Simulation summary

At the HSE06 hybrid DFT level, monoclinic ordered PbS$_{0.375}$Se$_{0.625}$ [#6] (+1.6% isotropic strain within the (001) plane) shows a computed direct band gap of 0.946 eV.

According to PW91, trigonal SnSi$_{5}$ [#156] (remark: doubtful: the gap is so narrow that the bands may be crossed or inverted) has a computed direct band gap of 0.438 eV.

At the GLLB-SC level, layered lithium cobaltate [#166] shows a computed direct band gap of 2.567 eV.

Experiment gives unstrained MgTe (β, wurtzite, P63mc) a band gap of 3.49 eV (direct). At the HSE06@PBE level, wurtzite magnesium telluride (under biaxial strain of +3% in the (10$\bar{1}$0) plane, other dimensions fixed) shows a computed direct band gap of 2.777 eV.

At the WC level, cubic ordered Zn$_{2}$Sn$_{0.5}$Si$_{0.5}$O$_{4}$ [#216] (sheared by +1.2% between the [110] and [001] axes) shows a computed direct band gap of 1.529 eV.

At the DFT (PBEsol) level, monoclinic Ga$_{5}$AlP$_{3}$As$_{3}$ [#8] shows a computed direct band gap of 1.036 eV.

According to GW (G0W0 from PBE), InAl3P2As2 [Pm] (+2.4% biaxial strain in the (001) plane) has a computed direct band gap of 1.823 eV.

As measured, W0.5Mo0.5SSe (alloy, P63/mmc) has an optical gap of 1.74 eV (nanostructure, UV-Vis absorbance). According to r2SCAN meta-GGA, hexagonal ordered W$_{0.5}$Mo$_{0.5}$SSe [#187] (-2.4% isotropic strain within the (0001) plane) has a computed direct band gap of 1.579 eV.